CdSnO2 [P4mm] by DFT (LDA) → volume 15.9 Å³/atom
BaHg2SnO5 [P3m1] by r2SCAN+D3(BJ) → density 9.430 g/cm³, mean distance to the nearest neighbour 2.355 Å, lattice constant a 3.524 Å, lattice constant c 12.07 Å, mean distance from the Ba site to its 6 nearest neighbours 2.657 Å
4H-ZnS [P63mc], +1.6% biaxial strain in the (0001) plane by DFT-PBEsol → energy relative to the unstrained cell 4.411 meV/atom, mean in-plane stress, positive in tension 2.413 GPa
Pt3IrAl4 [R3], -2% uniaxial strain along [0001] by DFT-PBEsol → lattice constant a 6.933 Å, lattice constant c 8.209 Å, density 12.91 g/cm³, mean distance to the nearest neighbour 2.550 Å, shortest distance from Pt to its first shell of neighbours 2.554 Å, longest distance from Pt to its first shell of neighbours 3.030 Å
Yb [Im-3m] by PET-OMat-S (machine-learned potential) → volume 30.0 Å³/atom [measured: Yb (Fm-3m): volume 41.28 Å³/atom (diffraction)]
MgInAlO4 [R3m], +1% [1-100] uniaxial strain by DFT-r2SCAN (remark: doubtful) → hole mass (harmonic mean over directions) 2.777 m_e
TiCrC2 [R-3m] by DFT-PBEsol (remark: doubtful) → density of states within about 0.4 eV of the Fermi level 0.597 states/eV per atom
AuSbPCl [P3m1] by PBE+D3(BJ) → formation energy 0.01 eV/atom
cubic cadmium difluoride by HSE06@PBE → calculated band gap 5.10 eV [measured: optical gap 8.0 eV (reflection spectroscopy)]
alpha-Sr3P2O8 [R-3m], +2% uniaxial strain along [11-20], other dimensions held by PBE0@PBE → calculated smallest direct gap 8.255 eV
Cd4Hg2SeS5 [P3m1], (11-20)-plane biaxial strain: +3% by HSEsol → calculated band gap 0.79 eV
GaP (gallium monophosphide) [R-3m] by DFT-r2SCAN → volume 20.3 Å³/atom [measured: GaP (F-43m): volume 20.24 Å³/atom (diffraction)]
BeGeAs2 [R3m] by DFT (LDA) → density of states within about 0.2 eV of the Fermi level 0.048 states/eV per atom
ScAlSiO [R-3m] by DFT-r2SCAN → density 3.014 g/cm³, mean distance to the nearest neighbour 2.112 Å, lattice constant a 3.814 Å, lattice constant c 30.45 Å, mean distance from the Si site to its 3 nearest neighbours 2.396 Å
MgScSe2I [I-4m2], under 1.5 GPa pressure by DFT-PBEsol → lowest optical phonon at the zone centre (negative if imaginary) 29.05 cm⁻¹
GeSi3O8 [P3], +0.8% [0001] uniaxial strain by rigid-ion Morse (force field) → energy relative to the unstrained cell 0.641 meV/atom, uniaxial stress, positive in tension 1.442 GPa